Calculated properties

Lu2PbCl2 (space group R-3m, rhombohedral), 2D sheet, 1 monolayer by r2SCAN+D3(BJ) -> average nearest-neighbour interatomic distance 2.833 Å, thickness between the outermost atoms 6.406 Å, unit-cell parameter a 4.135 Å
Zr2TaSe2S3Te (space group Cm) by MACE-MPA-0 (machine-learned potential) (remark: doubtful: it includes the strain energy of another functional's geometry) -> mixing energy relative to Zr2TaSe5Te and Zr2TaS5Te in the Cm structure -2.309 meV per atom
HfNiSi3 (space group Cmmm, orthorhombic) by r2SCAN meta-GGA -> formation enthalpy -0.5 eV atom⁻¹
1:2 ordered perovskite barium cobalt tantalate by HSE06 hybrid DFT -> largest atomic spin magnetic moment 2.708 Bohr magnetons
ScInS2 (space group R-3m), (11-20) surface, 5.5 Å film by TASK -> electron affinity χ 3.1 eV
Fe3Pt(10-10) surface (space group P6_3/mmc, hexagonal), 11.2 Å thick by r2SCAN meta-GGA -> total magnetic moment per atom 2.3 μB per atom
Cd2SPo(110) surface (space group I-42d, tetragonal), 6.7 Å thick by MS0 -> calculated VBM–CBM gap 1.4 eV
TiW6 (space group R-3m, rhombohedral), Hf on the Ti site (Hf(Ti)), site fraction 1/4 by r2SCAN+SOC -> DOS near EF (about ±0.4 eV) 0.451 states/eV per atom
ordered Hg0.5Zn0.5Se (space group I-42d, tetragonal) by HLE16 -> conduction-band effective mass 0.11 m0
Y3Sc2InN6 (space group Cmmm, orthorhombic) by DFT-LDA (remark: doubtful: it includes the strain energy of another functional's geometry) -> formation enthalpy -2.0 eV atom⁻¹
MnAl12 (space group Im-3, cubic), Pb on the Al site (Pb(Al)), site fraction 1/24 by r2SCAN meta-GGA -> DOS near EF (about ±0.4 eV) 0.295 states/eV per atom
ordered Hf0.75Zr0.25Se0.75Te1.25 (space group P3m1, trigonal), neutral Hf interstitial (Hf(i)), 48-atom supercell, referenced to the pure elements by rVV10 -> ΔEf 0.0 eV
ScSnTe(001) surface (space group P4/nmm, tetragonal), 8.8 Å thick by GGA-PBEsol -> E_vac − EF 5.0 eV
InAlNSb (space group P3m1, trigonal) by PET-OMAD-S (machine-learned potential) -> bulk elastic modulus 68 GPa
TiMo3Te8 (space group Pmm2, orthorhombic) by rVV10 -> DOS near EF (about ±0.4 eV) 0.475 states/eV per atom
CaTaNO2(100) surface (space group I4/mcm, tetragonal), 10.9 Å thick by HSEsol -> electron affinity χ 3.0 eV
Sc3NiAu2 (space group P-3m1, trigonal), Pt on the Au site (Pt(Au)) (site 3 of 3), dopant: Pt, 25% by rVV10 -> DOS near EF (about ±0.4 eV) 0.807 states/eV per atom
RbNiC2N2Cl (space group I4/mmm, tetragonal), neutral Cl on the N site (Cl(N)), supercell of 28 atoms by HSE06 hybrid DFT -> calculated widest gap in the density of states around EF 1.303 eV, calculated ε(lowest unoccupied) − ε(highest occupied) 1.303 eV, net spin magnetisation per cell 4 Bohr magnetons, largest atomic spin magnetic moment 1.725 Bohr magnetons
TiTaNiAl5 (space group P4/mmm, tetragonal), Ge on the Al site (Ge(Al)) (next to 8 Al and 4 Ta), site fraction 1/20 by SOGGA -> DOS near EF (about ±0.4 eV) 0.715 states/eV per atom, spin polarization near EF 0.96 %, net spin magnetisation per cell 4.202 Bohr magnetons, largest atomic spin magnetic moment 0.423 Bohr magnetons
ordered In0.625Al0.375P0.125Sb0.875 (space group Pm, monoclinic) by r2SCAN meta-GGA -> unit-cell parameter a 7.756 Å, lattice constant b 4.461 Å, cell length c 14.85 Å
BaNiSnGe2 (space group I4mm), Co substituting for Ni, 1 in 5 by GGA-PBEsol -> ΔE_sub 0.4 eV
Hf2CN (space group I41/amd) by r2SCAN+D3(BJ)-ATM -> calculated VBM–CBM gap 0.0 eV
WPt2, (010)-oriented film, ~8 Å thick, outermost Pt replaced by Pd by GGA-PBEsol -> average nearest-neighbour interatomic distance 2.693 Å, thickness between the outermost atoms 5.849 Å, nearest-neighbour separation between a substitutional atom and the host film 2.719 Å
4H-silicon carbide by r2SCAN meta-GGA -> calculated widest gap in the density of states around EF 2.598 eV, calculated ε(lowest unoccupied) − ε(highest occupied) 2.598 eV [observed: band gap = 3.2 eV (4H, scanning tunnelling spectroscopy)]
InGaSe3 (space group Cc), neutral Ga-on-In antisite, 30-atom cell, from the pure elements by r2SCAN meta-GGA -> ΔEf 0.0 eV
Ta3Mo (space group C2/m, monoclinic) by r2SCAN meta-GGA -> shortest nearest-neighbor distance 2.743 Å
Fe2Pt5Ni3 (space group P4/mmm), (110) surface, 7.6 Å film by r2SCAN meta-GGA -> surface formation energy 2.3 J m⁻²
NiCuAl2 (space group Cm) by GGA-PBEsol -> DOS near EF (about ±0.4 eV) 0.534 states/eV per atom
glaserite-type Rb1.5Na0.5RuO4 by AM05 -> largest atomic spin magnetic moment 1.022 Bohr magnetons
TaMoSe4 (space group Pm, monoclinic), 2D sheet, number of layers: 3 by optB86b-vdW -> DOS near EF (about ±0.2 eV) 0.563 states/eV per atom
alpha-tin (space group Fd-3m, cubic), substitutional Mo (Mo(Sn)), site fraction 1/32 by r2SCAN meta-GGA (remark: doubtful: the average over energy may be far from the value at the Fermi level itself, and can even change the other way) -> DOS near EF (about ±0.4 eV) 0.097 states/eV per atom, spin polarization near EF 32.55 %
CoAlCl6 (space group C2, monoclinic) by r2SCAN+rVV10 -> volume per atom 21 Å³ per atom